Computed values

DFT-r2SCAN predicts that ZnSbF$_7$ (Imma) has an E(VB) − E(VB−1) of 0.55 eV.
DFT-r2SCAN gives PbAgLi$_2$ (F$\bar{4}$3m) (remark: metallic, and in good metals electrons carry most of the heat) an electronic thermal conductivity from the Wiedemann–Franz law at 300 K of 59 W m-1 K-1, a bulk-to-shear modulus ratio of 2.44, a longitudinal speed of sound of 3.09 km s⁻¹, a transverse elastic wave velocity v$_t$ of 1.59 km s⁻¹, an average elastic wave velocity v$_m$ of 1.78 km s⁻¹, a Debye characteristic temperature of 200 K and an amorphous limit of the lattice thermal conductivity of 0.49 W m-1 K-1.
DFT-r2SCAN gives ferroelectric perovskite cadmium titanate (Pna2$_1$) a C$_{11}$ of 289 GPa, a C$_{12}$ of 130 GPa, a C$_{13}$ of 113 GPa, a C$_{22}$ of 323 GPa, a C$_{23}$ of 117 GPa and a C$_{33}$ of 219 GPa.
DFT-r2SCAN gives RhNb$_6$Ta (Amm2) an unscreened Drude plasma energy of 6.40 eV, a minimum Drude plasma frequency over polarization directions of 6.25 eV, a plasmonic quality factor −ε$_1$/ε$_2$ at 633 nm of 0.31, a solar absorptance of an opaque sample of 31 %, a fraction of daylight transmitted by a 10-nm-thick film of 16 % and an interband ε$_2$ averaged over 800–2500 nm of 51.
r2SCAN+rVV10 gives V$_4$SiSe$_4$ (Pbam) a magnetic moment of 0.00 μB per atom.
DFT-r2SCAN predicts that CaPdZn3 (Cmcm) has an average Ca Bader charge of 1.37 e, an average Pd Bader charge of -0.81 e and an average Zn Bader charge of -0.19 e.
DFT-r2SCAN gives AgTi3S6 (R-3) an absorption cross section per unit volume of a small sphere in water from 400 to 700 nm of 15 μm²/μm³ and an absorption cross section per unit volume of a small sphere in water from 700 to 1350 nm of 5.1 μm²/μm³.
Experimentally, (C4H4N2)(C4H4O4) (P-1) has a volume of 9.76 Å³/atom (120 K, diffraction). r2SCAN+rVV10 gives (C$_4$H$_4$N$_2$)(C$_4$H$_4$O$_4$) (P$\bar{1}$) an average volume per atom of 9.2 Å3/atom.
r2SCAN+rVV10 gives C$_7$H$_6$NNaO$_3$S$_2$ (P2$_1$2$_1$2$_1$) a 1s-projected electron count per H site in the occupied bands of 0.6, a centre of gravity of the occupied H 1s states with respect to the top of the valence band of -6.20 eV, a 3p-projected electron count per S site in the occupied bands of 3.0 and a centre of gravity of the occupied S 3p states with respect to the top of the valence band of -2.64 eV.
DFT-r2SCAN gives SrAu9Al2 (I41/amd) an interband imaginary permittivity ε″ at 3 eV of 5.5 and an interband imaginary permittivity ε″ at 5 eV of 4.3.
DFT-r2SCAN predicts that Al$_3$Zr$_{10}$Sb$_3$ (P$\bar{6}$2m) has a color coordinate L* of 79, a CIELAB red-green coordinate a* of -4, a b* of 7 and a C*$_{ab}$ of 8.
Experimentally, BaGeF6 (R-3m) has a density of 4.56 g/cm³. DFT-r2SCAN gives barium hexafluorogermanate (BaGeF$_6$) (R$\bar{3}$m) an elastic shear modulus of 16.2 GPa, a Young's modulus (Y) of 43.7 GPa, a ν of 0.35, a calculated density of 4.74 g/cm^3, an inverse volume compressibility of 49.3 GPa and a universal anisotropy of 4.4.
DFT-r2SCAN predicts that SrYIn4O8 (R3m) (remark: metallic, and in good metals electrons carry most of the heat) has a bulk-to-shear modulus ratio of 3.68, a longitudinal speed of sound of 5.37 km s⁻¹, a transverse elastic wave velocity v$_t$ of 2.40 km s⁻¹, an average elastic wave velocity v$_m$ of 2.71 km s⁻¹, a Debye characteristic temperature of 326 K and an amorphous limit of the lattice thermal conductivity of 0.93 W m-1 K-1.
DFT-r2SCAN gives NaS2 (I-42d) an average Na Bader charge of 0.87 e and an average S Bader charge of -0.43 e.
DFT-HSE06 gives Li$_2$KCsTe$_2$ (P4mm) a calculated min. direct gap of 3.07 eV, a calculated fundamental gap including spin–orbit effects of 2.71 eV and a calculated minimum vertical band gap in the presence of SOC of 2.79 eV.
r2SCAN+rVV10 predicts that MnOSe (Pnma) has a magnetic moment of 0.00 μB per atom.
DFT-r2SCAN gives Al$_5$Mo (P6$_3$22) an unscreened Drude plasma energy of 3.79 eV, a minimum Drude plasma frequency over polarization directions of 3.56 eV, a lowest volume plasmon energy E$_p$ of 18.10 eV, a solar absorptance of an opaque sample of 46 %, a fraction of daylight transmitted by a 10-nm-thick film of 12 % and a spectral extent of optical hyperbolicity of 0.00 eV.
DFT-r2SCAN gives Ta3Ge (I-4) an average atomic basin volume of tantalum from Bader analysis of 16.9 Å^3 and an average atomic basin volume of germanium from Bader analysis of 18.5 Å^3.
DFT-r2SCAN predicts that MgSnS$_3$O$_{12}$ (R3c) has a principal EFG component V$_{zz}$ at the Mg site of 0.17 ×10²¹ V/m², a (V$_{xx}$ − V$_{yy}$)/V$_{zz}$ at the Mg site of 0.00, an unsigned quadrupole coupling constant (QCC) of Mg of 0.820 MHz, a frequency of the uppermost Mg NQR line of 0.246 MHz, a principal EFG component V$_{zz}$ at the Sn site of 0.93 ×10²¹ V/m² and a (V$_{xx}$ − V$_{yy}$)/V$_{zz}$ at the Sn site of 0.00.
r2SCAN+rVV10 gives SnThK$_2$Te$_4$ (P2/m) a C$_{44}$ of 20.1 GPa, a C$_{55}$ of 20.7 GPa, a C$_{66}$ of 21.0 GPa, a C$_{15}$ of -9.5 GPa, a C$_{25}$ of 9.9 GPa and a C$_{35}$ of -0.2 GPa.
r2SCAN+rVV10 gives Mo$_3$Se$_2$S$_4$ (P$\bar{6}$m2) an average Mo Bader charge of 1.23 e, an average Se Bader charge of -0.50 e and an average S Bader charge of -0.67 e.
DFT-r2SCAN gives SnAu$_2$Ba$_2$P (P$\bar{6}$m2) a C$_{11}$ of 103 GPa, a C$_{12}$ of 59.3 GPa, a C$_{13}$ of 28.0 GPa, a C$_{33}$ of 71.2 GPa and a C$_{44}$ of 25.3 GPa.
r2SCAN shifted to the HSE06 gap gives Mg2SbO2(AsO4) (Cmcm) a refractive index for 589 nm light polarised parallel to the a-axis of 1.88, an index of refraction along b at a wavelength of 589 nm of 1.82 and a refractive index n$_c$ at 589 nm of 1.91.
r2SCAN+U+rVV10 gives SnCu$_2$RbCl$_8$ (P$\bar{1}$) a d$_{NN}$(Cu–Cl) of 2.22 Å, a d$_{NN}$(Sn–Cl) of 2.39 Å and a d$_{NN}$(Rb–Cl) of 3.26 Å.